Simulation summary

- Ga4AlP5 (Imm2), (010) surface, 9.7 Å film: DFT-LDA (remark: doubtful: it includes the strain energy of another functional's geometry) surface formation energy 1.03 J m-2
- tetragonal perovskite SrHfO₃ (100) surface, 5.7 Å thick layer: DFT (PBE) (remark: doubtful: it includes the strain energy of another functional's geometry) surface formation energy 1.11 J m-2
- NbSiC₂ (P3m1): DFT (PBEsol) near-Fermi-level density of states (DOS, window half-width ≈ 0.4 eV) 0.364 states/eV per atom
- 3R-MoSe₂, substitutional sulfur impurity at the selenium site (S_Se) (site 2 of 2), 1 in every 24 substituted: DFT-LDA (remark: doubtful: it includes the strain energy of another functional's geometry) substitutional energy -0.63 eV
- vaesite (NiS₂), (110) slab, 5.9 Å thick layer: revPBE (remark: doubtful: it includes the strain energy of another functional's geometry) surface formation energy 0.32 J m-2
- VNbO₄ (010) surface (P2₁/c), 4.7 Å thick layer: DFT (PBE) (remark: doubtful: it includes the strain energy of another functional's geometry) surface formation energy 0.88 J m-2
- SnSi₂Ge₃ (P3m1), substitutional aluminum impurity at the tin site (Al_Sn) (site 1 of 2), 1 in every 8 substituted: PBEsol0 theoretical HOMO-LUMO gap 0.000 eV
- gamma′-AlNi3 (Pm-3m): MACE-MPA-0 (machine-learned potential) E_f -0.43 eV per atom; vs experimental value: formation enthalpy = -150.8 kJ/mol (298 K)
- Al4SnO8 (C2/m), neutral O vacancy (next to 4 Al), 39-atom cell, from the pure elements: DFT-LDA (remark: doubtful: it includes the strain energy of another functional's geometry) E_form 7.20 eV
- MgCd4ZnSe6 (Cm), neutral Se vacancy (site 5 of 6), 36-atom cell, from the pure elements: PBEsol+D3(BJ) (remark: doubtful: it includes the strain energy of another functional's geometry) E_form 2.87 eV
- Mg₂CdZnO₄ (11-20) surface (P3m1), 5.0 Å thick layer: DFT (PBE) valence band maximum below the vacuum level 5.62 eV
- Hf₃SSe₅ (P3m1), substitutional arsenic impurity at the selenium site (As_Se) (site 4 of 5), dopant: As, 5%: DFT (PBEsol) (remark: doubtful) net spin magnetic moment per cell 0.322 μB, largest atomic spin magnetic moment 0.032 μB
- K₂ClBr (10-10) surface (R-3m), 7.6 Å thick layer: HSE06@PBE theoretical band gap 3.82 eV
- InAl₄BN₆ (Cm): DFT (PBEsol) average electron effective mass 0.33 mₑ
- ScGe (001) surface (Cmcm), 16.8 Å thick layer: DFT (PBEsol) near-Fermi-level density of states (DOS, window half-width ≈ 0.2 eV) 0.530 states/eV per atom
- chalcopyrite ZnGeP₂ (110) surface (I-42d), 5.8 Å thick layer: DFT (PBE) EA 5.09 eV; vs experimental value: ZnGeP2 (I-42d): electron affinity = 3.58 eV
- CrFeB₄ (P-6m2), neutral boron vacancy defect (Vac_B) (site 1 of 2), 24-atom cell, μi = μi(pure element): DFT (PBE) (remark: doubtful: it includes the strain energy of another functional's geometry) E_form 2.51 eV
- TaWS₃Te (P3m1), substitutional chlorine impurity at the sulfur site (Cl_S) (site 3 of 3), dopant: Cl, 16.7%: optB86b-vdW (remark: doubtful) near-Fermi-level density of states (DOS, window half-width ≈ 0.4 eV) 0.217 states/eV per atom
- CuInHfO₄ (Imma): DFT (r2SCAN) harmonic mean of the directional hole effective masses 2.062 mₑ
- 4H-SiC (P63mc): MACE-MPA-0 (machine-learned potential) E_f -0.28 eV per atom; vs experimental value: formation enthalpy = -66.6 kJ/mol, or -0.345 eV/atom (4H)
- CuPt-type InGaAs₂, neutral arsenic-on-gallium antisite (As_Ga), cell size N_atoms = 28: DFT (r2SCAN) mean radial displacement of the defect's first coordination shell (positive outward) 0.127 angstrom, max. displacement of host atoms 0.189 angstrom
- CuPt-ordered InAlP2 (R3m), neutral H interstitial, 28-atom cell: DFT (PBEsol) max. displacement of host atoms 0.754 angstrom
- theta-Al₂O₃ (100) surface, 5.7 Å thick layer: HSE06@PBE EA 2.26 eV; vs experimental value: Al2O3 (phase not stated): electron affinity = 1 eV
- Ca₆Cu₃Al₁₉Sn₂ (P2), dopants on mutually distant sites: AM05 (remark: doubtful: it includes the strain energy of another functional's geometry) E(pair) − E(isolated defects) 0.321 eV
- LaTaO4 (Cmc21): HSE06@PBE theoretical band gap 5.28 eV
- In₃Ga₂AlN₆ (P3m1), substitutional zinc impurity at the indium site (Zn_In) (site 3 of 3), 1 in every 9 substituted: PET-OMat-S (machine-learned potential) substitutional energy 0.62 eV
- orthorhombic CrAs: DFT (PBE) lattice parameter along the a axis 5.664 angstrom, unit cell dimension b 3.577 angstrom, lattice constant c 6.273 angstrom, mass per unit volume 6.634 g/cc, mean nearest-neighbour (NN) spacing 2.473 angstrom, separation of the closest pair of atoms 2.473 angstrom; vs experimental value: a = 5.652, b = 3.469, c = 6.208 Å (powder X-ray diffraction, on the paper's own axes), density = 6.81 g/cm³ (B31 (MnP type))
- AlN: HSE06@PBE theoretical largest spacing between adjacent energy levels near the Fermi level 5.527 eV, theoretical HOMO-LUMO gap 5.527 eV; vs experimental value: band gap = 6.2 eV (wurtzite, 298 K)
- monteponite (CdO): CHGNet 0.3.0 (machine-learned potential) mean atomic volume 13.6 Å³ per atom; vs experimental value: volume = 12.94 Å³/atom (diffraction)
- Hf₂Pd (110) surface (I4/mmm), 11.5 Å thick layer: DFT (r2SCAN) near-Fermi-level density of states (DOS, window half-width ≈ 0.2 eV) 0.693 states/eV per atom
- PbGeCSi (R3m), neutral silicon vacancy defect (Vac_Si), cell size N_atoms = 28: DFT (r2SCAN) near-Fermi-level density of states (DOS, window half-width ≈ 0.4 eV) 0.274 states/eV per atom
- AlIn (P4/mmm): r²SCAN+rVV10 near-Fermi-level density of states (DOS, window half-width ≈ 0.4 eV) 0.397 states/eV per atom